yttrium osmium platinum silicide (Y2OsPt3Si4) (P-4m2, tetragonal), (001)-plane biaxial strain: -2.4%
functional: r2SCAN
lattice constant a: 4.028 Å
lattice constant c: 10.19 Å
density: 10.71 g/cm³
mean distance to the nearest neighbour: 2.552 Å
shortest distance from Si to its first shell of neighbours: 2.413 Å
longest distance from Si to its first shell of neighbours: 2.421 Å

Zn2Hg3SeTe4 (Immm, orthorhombic)
functional: PBEsol
volume: 24.6 Å³/atom

In3Al3P5Sb (P3m1, trigonal), (10-10)-plane biaxial strain: -1.5%
functional: PBEsol
volume: 23.7 Å³/atom

SiBr4 (I-43m, cubic), at p = 0.5 GPa
functional: HSE06+BSE
binding energy of the lowest direct exciton: 1.801 eV
energy of the lowest bright exciton: 4.485 eV
refractive index at 589 nm with excitons: 1.842

Nb3Co2Mo2 intermetallic (R-3m, rhombohedral)
functional: PET-OMat-S (machine-learned potential)
remark: without LO-TO splitting
highest zone-center phonon frequency: 250 cm-1

Sc2Bi2TeSe (P4mm, tetragonal), (100)-plane biaxial strain: +1%
functional: PBEsol
density of states within about 0.2 eV of the Fermi level: 0.165 states/eV per atom
energy relative to the unstrained cell: 0.938 meV/atom
mean in-plane stress, positive in tension: 0.730 GPa

calcium titanium lead oxide (CaTiPb2O6) (F-43m, cubic)
functional: HSE06
mean electron effective mass: 0.36 m_e

H4FeNBr3 (P63)
functional: LAK
calculated band gap: 0.33 eV

TaNi (Pm-3m)
functional: optB88-vdW
remark: doubtful: the cell is unstable against strain in DFT
elastic constant C11: 194.7 GPa
elastic constant C12: 234.1 GPa
elastic constant C44: 28.97 GPa

potassium thallium arsenide (K2TlAs) (Amm2, orthorhombic)
functional: WC
calculated band gap: 0.00 eV

CaB2O4 (Cccm, orthorhombic)
functional: PBEsol
volume: 9.6 Å³/atom
experimental value: CaB2O4 (Pccn): volume = 10.35 Å³/atom (diffraction)

CuSF (C2/m, monoclinic)
functional: RPA@r2SCAN
formation energy: -0.74 eV/atom

lithium silver phosphide (Li2AgP) (Cmcm, orthorhombic)
functional: r2SCAN
formation energy: -0.52 eV/atom

sodium uranium oxide (Na2UO4) (Cmmm, orthorhombic)
functional: HSE06
lowest optical phonon at the zone centre (negative if imaginary): 71.99 cm⁻¹

ZnAl4Sb4S (R3m, rhombohedral), in the ZnAl4As4S lattice
functional: DSH
calculated band gap: 0.95 eV

hafnium niobium indium carbide (HfNbInC) (P-3m1, trigonal)
functional: r2SCAN+SOC
calculated band gap: 0.00 eV

Zn2V2Se3S3 (Pm)
functional: MACE-MPA-0 (machine-learned potential)
remark: without LO-TO splitting
highest zone-center phonon frequency: 334 cm-1

InGa7Se5S3 (P3m1, trigonal)
functional: HSE06+D3
calculated smallest direct gap: 1.957 eV

Zn3Hg2S4Te (Imm2, orthorhombic), (001)-plane biaxial strain: -1.6%
functional: Stillinger-Weber (force field)
energy relative to the unstrained cell: 3.721 meV/atom
mean in-plane stress, positive in tension: -1.564 GPa

Rb2ScSbS4 (P2/m, monoclinic)
functional: r2SCAN
volume: 26.0 Å³/atom

niobium vanadium nitride (NbVN2) (Pmm2, orthorhombic)
functional: PBEsol
lowest optical phonon at the zone centre (negative if imaginary): 263.6 cm⁻¹

cesium strontium antimonide (CsSrSb) (P6_3/mmc, hexagonal)
functional: LDA
shear modulus (Hill average): 21.06 GPa
Young's modulus (Hill average): 51.00 GPa
elastic constant C11: 59.59 GPa
elastic constant C12: 20.18 GPa
elastic constant C13: 15.31 GPa

aluminum gallium vanadium oxide (AlGaV2O8) (Cm, monoclinic), in the AlGaNb2O8 lattice
functional: PBEsol
calculated band gap: 2.19 eV

Zn3Al2S5Se (R3, rhombohedral)
functional: HSE06
formation energy: -1.03 eV/atom